Computed values

## GeBi2S2Te2 [R3m], sheet, 1 layer
LDA results
cleavage energy E_cl: 0.32 J/m2

## monoclinic ZrTiO4 (001) surface [P2/c], 10.2 Å thick film
HSE results
ionization energy: 7.10 eV

## Pt2Ga3, (0001) slab, ≈10 Å thick, Ga → In substitution at the outermost Ga sites
RPBE results
work function Φ: 3.49 eV

## B-Ta2O5
SevenNet-l3i5 (machine-learned potential) results
volume: 12.4 Å^3/atom
measured: Ta2O5 (Pmmm): volume 12.73 Å³/atom (diffraction)

## HfZrO4 [P21/m], (010) surface, 7.2 Å film
GGA-PBE results
ionization energy: 5.92 eV

## LaYO2I2 [Imma]
PBE+D3(BJ) results
volume: 24.7 Å^3/atom

## Ga3Al3PAs5 [P3m1]
PW91 results
calculated widest DOS gap near the Fermi level E_F: 0.633 eV
calculated HOMO-LUMO gap: 0.633 eV

## rhombohedral LaCo2Ge [R-3m]
LDA results
average band velocity magnitude at E_F: 2.866 10⁵ m/s
G_H: 42.06 GPa
Young's modulus E in the Hill approximation: 112.3 GPa
elastic modulus C11: 223.0 GPa
elastic modulus C12: 87.86 GPa
elastic modulus C13: 67.60 GPa

## monoclinic TaNbS4 [P2/m], free-standing 2D crystal, 1L
PBE+D3(BJ) results
average nearest-neighbour interatomic distance: 2.469 Å
separation of the outermost nuclei along the surface normal: 3.096 Å
lattice parameter along the a axis: 3.343 Å
unit cell dimension b: 5.780 Å

## tetragonal AgAu [P4/mmm]
r²SCAN results
v_L (polycrystal): 3.390 km s⁻¹
transverse acoustic velocity v_T in polycrystalline form: 1.413 km s⁻¹
Debye temperature from elastic constants: 183.8 K

## rock-salt ZrN (110) surface [Fm-3m], 9.7 Å thick film
GGA-PBEsol results
E_surf: 2.85 J/m2

## monoclinic Sn5GeN8 [Pm]
GGA-PBEsol results
remark: doubtful: the gap is so narrow that the bands may be inverted
conduction-band effective mass: 0.11 mₑ

## tetragonal Mg2SSe [P-4m2]
GGA-PBEsol results
lattice parameter along the a axis: 4.098 Å
c lattice constant: 5.783 Å
theoretical density: 2.729 g cm⁻³
average nearest-neighbour interatomic distance: 2.487 Å
mean interatomic distance between magnesium and its 4 nearest neighbouring atoms: 2.509 Å

## orthorhombic LaPt2GeSi (010) surface [Pmm2], 10.8 Å thick film
GGA-PBE results
remark: doubtful: it includes the strain energy of another functional's geometry
E_surf: 1.07 J/m2

## alpha-Mg3Bi2 (11-20) surface [P-3m1], 4.7 Å thick film
GGA-PBE results
ionization energy: 4.53 eV

## hexagonal SiC [P6_3/mmc], neutral carbon-site vacancy, simulation box of 36 atoms
GFN1-xTB (tight binding) results
DOS within ~0.4 eV of E_F: 0.144 states/eV per atom